Simulation summary

- Ru4Na3O12 (R-3, #148): r2SCAN (remark: with most of the surface rearranged) elongation of the equilibrium shape 1, flatness of the equilibrium shape 1.04, share of the equilibrium shape on its main form of face 28 %, mean surface energy of the equilibrium shape 0.61 J/m², formation energy of a 5 nm particle -1.202 eV per atom, sphericity of the equilibrium shape 0.95
- W3Ti2O13 (C2221, #20): r2SCAN+U volume 13.3 Å³/atom
- Al7Zn8SbAs8S8 (R3m, #160): r2SCAN density 4.02 g/cm³, energy above competing phases 64 meV/atom, cohesive energy 3.39 eV/atom
- Ag4Hg4V3O16As (C2, #5), Hg-on-Ag antisite defect: r2SCAN, against HSE06's band edges defect's donor level, below the conduction-band bottom 0.89 eV, defect's acceptor level, above the valence-band top 1.76 eV, defect's deepest level, from the nearer band edge 0.89 eV
- UInCuS3 (Cmcm, #63): r2SCAN formation energy -1.11 eV/atom
- Nb2SrO4 (Pbcm, #57): HSE06 calculated band gap 1.91 eV
- Sn3Be2Se3S3Cl4 (P-1, #2): HSE06 calculated least direct gap 1.92 eV
- Sr3MnFeO6 (Cmcm): r2SCAN+U largest atomic moment 3.74 μB, magnetisation 0.00 T, lead of parallel spins over the best other order -31 meV per magnetic atom
- ThY2KSb2Te2 (P63/mmc, #194): r2SCAN+rVV10 formation energy -1.44 eV/atom
- Cu2PoO4 (I41/a, #88): r2SCAN+U+rVV10 largest atomic moment 0.64 μB, magnetisation 0.00 T, lead of parallel spins over the best other order -10 meV per magnetic atom
- NaLi3B4C4 (P-3m1), interstitial H: the study of a defect (r2SCAN, against HSE06's band edges) defect's formation energy in mid-gap, under the growth that favours it 1.77 eV
- AlOs4Nb2Sc (P4/mmm, #123), (102) surface: r2SCAN surface energy 3.18 J/m2
- AlCuPd2 (I4/mmm, #139), (112) surface, sites: 1: RPA, on RPBE's structures adsorption energy of H in the RPA -0.36 eV
- AuVO3 (Cmcm): r2SCAN net magnetic moment 0.00 μB/atom
- Sn2InNi2Sb (R-3m, #166), (0001) surface, slab: large: r2SCAN adsorption energy of H by r2SCAN 0.16 eV, adsorption energy of CO by r2SCAN -0.88 eV, adsorption energy of H less that of CO by r2SCAN 1.04 eV
- Y4RhSe3 (I4/mmm), (100) surface: r2SCAN work function 3.14 eV
- CuZn23Mo7TcN32 (Cm), no spin: r2SCANh formation energy -0.31 eV/atom
- AlGaNi2Si (P3m1, #156): r2SCAN volume 12.9 Å³/atom
- RhTcV6 (I4/mmm, #139): r2SCAN mean energy of a set of vacancies 3.11 eV
- CuSr2Li3Si2O8 (P21212, #18): r2SCAN density 4.05 g/cm³, energy above competing phases 51 meV/atom, cohesive energy 5.45 eV/atom
- ZnBa2TeF4 (Pm, #6): r2SCAN formation energy -3.23 eV/atom
- Zr3Al2Ge (Cmcm): r2SCAN volume 19.5 Å³/atom
- PtTe6 (R-3, #148), (10-11) surface: r2SCAN+rVV10 surface energy 0.39 J/m2
- Y3PON4 (I4/mcm, #140), (112) surface: r2SCAN surface energy 1.61 J/m2
- Rh3NaO6 (C2/m, #12): r2SCAN (remark: the magnetic order is undecided) net magnetic moment 0.08 μB/atom
- NiTi (Pnma, #62): r2SCAN volume 13.5 Å³/atom; vs experiment: NiTi (P21/m): volume 13.64 Å³/atom (diffraction)
- AlGaNa2Se4 (I-42m, #121): HSEsol formation energy -1.07 eV/atom
- Na2C13(BH4) (P3, #143): optB86b-vdW density 1.91 g/cm³, energy above competing phases 18 meV/atom, states at Fermi level 0.07 per eV per atom
- Ru2RbO6 (P-31m, #162): r2SCAN shear modulus 22 GPa, Young's modulus 59 GPa
- TlCu(SO4)(OH) (P21/m): r2SCAN+U+rVV10 (remark: the magnetic order is undecided) net magnetic moment 0.11 μB/atom
- Ir2Ba3O9 (P-3m1, #164): r2SCAN bulk modulus 89 GPa
- Cd3HgLi4S6 (P42cm, #101): derived from HSE06, and from the study of doping limits (r2SCAN+rVV10, against HSE06's band edges) span between the two doping limits 0.69 eV